When MnCo2AuN (space group P4/mmm) is calculated with DFT (LDA), the magnetic moment is 0.88 μB per atom.
We ran rev-vdW-DF2 on VMoSe$_{2}$Te$_{2}$ (space group P$\bar{6}$m2) and found that its magnetic moment is 0.15 μB per atom.
When Ba$_{2}$FeCd (space group R3m) is calculated with SCAN+rVV10, the magnetic moment is 0.00 μB per atom.
When Co$_{2}$PdPt (space group P4/mmm) is calculated with LDA (VWN), the magnetic moment is 1.12 μB per atom.
When Co$_{3}$Pt$_{6}$Ni$_{2}$Pd (space group P$\bar{1}$) is calculated with DFT-HSE06, the magnetic moment is 0.86 μB per atom.
When Cr$_{2}$MoMn (space group R$\bar{3}$m) is calculated with DFT-r2SCAN (remark: doubtful), the magnetic moment is 0.16 μB per atom.
When FeAl (space group Imma) (at 6 GPa) is calculated with DFT (LDA) (remark: doubtful: the cells may differ in a second way, such as a distortion that only some of them made, so their differences needn't come from the stated change), the magnetic moment is 0.89 μB per atom.
We ran DFT-HSE06 on MnGa$_{2}$S$_{3}$O (space group P1) and found that its magnetic moment is 0.71 μB per atom.
When MnRuNiAl (space group F$\bar{4}$3m) is calculated with DFT-r2SCAN, the magnetic moment is 1.02 μB per atom.
We ran DFT-r2SCAN on CuMoF6 (space group R-3) and found that its magnetic moment is 0.12 μB per atom.
We ran DFT-r2SCAN on MnCo$_{5}$As (space group P4/mmm) (remark: doubtful: it relaxed to a cell whose proportions differ from the given one's by over 8%) and found that its magnetic moment is 1.68 μB per atom.
When manganese thiogallate (MnGa$_{2}$S$_{4}$) (space group I$\bar{4}$) (under biaxial strain of +3% in the (001) plane, other dimensions fixed) is calculated with DFT-PBEsol, the magnetic moment is 0.71 μB per atom.
We ran HSE12 on NaOsF6 (space group R-3m) and found that its magnetic moment is 0.38 μB per atom.
In the lab, unstrained Ni0.5Pt0.5 (alloy, Fm-3m) shows a saturation moment per atom of 0.22 μB (average moment per atom). We ran DFT-PBEsol on NiPt (space group R$\bar{3}$m) (constrained to the RuPt lattice) and found that its magnetic moment is 0.51 μB per atom.
When EuZn2GaSi (space group I4mm) is calculated with PBEsol+D3(BJ)+U, the magnetic moment is 1.40 μB per atom.
When CsOsF6 (space group R-3) (-3% uniaxial strain along [1-100]) is calculated with DFT-PBEsol, the magnetic moment is 0.38 μB per atom.
In experiments on ZrCo2Al (L2_1, Fm-3m), the saturation moment per atom is 0.15 μB. We ran DFT-PBEsol on ZrCo2Al (space group I4/mmm) and found that its magnetic moment is 0.24 μB per atom.
When Mg$_{4}$IrMn (space group I422) is calculated with DFT-PBEsol, the magnetic moment is 0.66 μB per atom.
When MnAlGe (P4/nmm) is measured, the net moment is 0.567 μB/atom (extrapolated to 0 K, by magnetisation measurements, on a single crystal). We ran DFT-HSE06 on Cu2Sb-type manganese aluminum germanide (space group P4/nmm) (under biaxial strain of +2% in the (110) plane) and found that its magnetic moment is 1.21 μB per atom.
When CrAu$_{3}$ (space group Pm$\bar{3}$m) is calculated with DFT-r2SCAN (remark: not the ground state), the magnetic moment is 0.00 μB per atom.
When CoAgCu$_{3}$ (space group R3m) is calculated with vdW-DF-C09, the magnetic moment is 0.32 μB per atom.
We ran DFT-PBEsol on D022 VPd3 (space group I4/mmm) (+1.5% shear strain between [100] and [001]) and found that its magnetic moment is 0.08 μB per atom.
When Co$_{2}$NiPt$_{2}$Cu (space group I4/mmm) is calculated with DFT-PBEsol, the magnetic moment is 0.82 μB per atom.
We ran SCAN+rVV10 on AgCoP (space group F$\bar{4}$3m) and found that its magnetic moment is 0.54 μB per atom.
When CdMnSn (space group P4/nmm) is calculated with rVV10 (remark: not the ground state), the magnetic moment is 0.00 μB per atom.
We ran AM05 on TiFeCuIn (space group F$\bar{4}$3m) (remark: not the ground state) and found that its magnetic moment is 0.28 μB per atom.
We ran DFT-HSE06 on MnFe$_{2}$Pt (space group R$\bar{3}$m) (constrained to the MnFe$_{2}$Ni lattice) and found that its magnetic moment is 2.54 μB per atom.
When FeNiCu$_{2}$ (space group P4mm) is calculated with r2SCAN+SOC, the magnetic moment is 0.86 μB per atom.
When MnZnSe$_{2}$ (space group P$\bar{4}$m2) is calculated with DFT (LDA), the magnetic moment is 0.00 μB per atom.
We ran DFT (LDA) on Ta10CoCu (space group C2/m) and found that its magnetic moment is 0.03 μB per atom.
When MgY2Cu (space group P4mm) (on the lattice of MgY2Ag) is calculated with LDA+SOC, the magnetic moment is 0.00 μB per atom.
When Cu2CrGaO4 (space group C2/m) is calculated with mBEEF, the magnetic moment is 0.00 μB per atom.